DFT results

- orthorhombic Ta2TiMoSi4 (Pmm2, no. 25), uniaxial [010] strain of -1%: TM calculated E_g 0.00 eV
- monoclinic NbMo (C2/m, no. 12): hybrid DFT (HSE06) calculated E_g 0.00 eV
- rock-salt USb: DFT-LDA calculated E_g 0.00 eV [measured: band gap 0 eV (NaCl type, metallic, no gap)]
- tetragonal Ba2NiP2 (I4/mmm, no. 139): PBEsol+DMFT calculated E_g 0.00 eV
- orthorhombic Zn2GaMg (Pmma, no. 51), +2% [001] uniaxial strain, lateral dimensions fixed: r²SCAN+SOC calculated E_g 0.00 eV
- cubic MgTe (F-43m, no. 216), uniaxial [111] strain of -4.5%: hybrid DFT (HSE06) calculated E_g 3.06 eV [measured: unstrained MgTe (F-43m): band gap 3.5 eV (quoted in the Experimental column of Table 1)]
- trigonal Pb4Sn2Se5Te (P3m1, no. 156), applied [1-100]–[11-20] shear of +1.2%: HISS calculated E_g 0.35 eV
- CaSc2Ni (P4/mmm): DFT (PBEsol) calculated E_g 0.00 eV
- triclinic C4H8N10O8 (P-1, no. 2): HSE06+D3(BJ) calculated E_g 3.85 eV
- orthorhombic Sc3AlN4 (Cmmm, no. 65): DFT (PBEsol) (remark: doubtful: the gap is so narrow that the bands may be crossed or inverted) calculated E_g 0.14 eV
- blue gold (AuIn2), uniaxial [111] strain of +1.5%: hybrid DFT (HSE06) calculated E_g 0.00 eV [measured: unstrained AuIn2 (Fm-3m): band gap 0 eV (a metal, no gap)]
- tetragonal Sc3Ga2N5 (I-4m2, no. 119): MGGAC calculated E_g 2.63 eV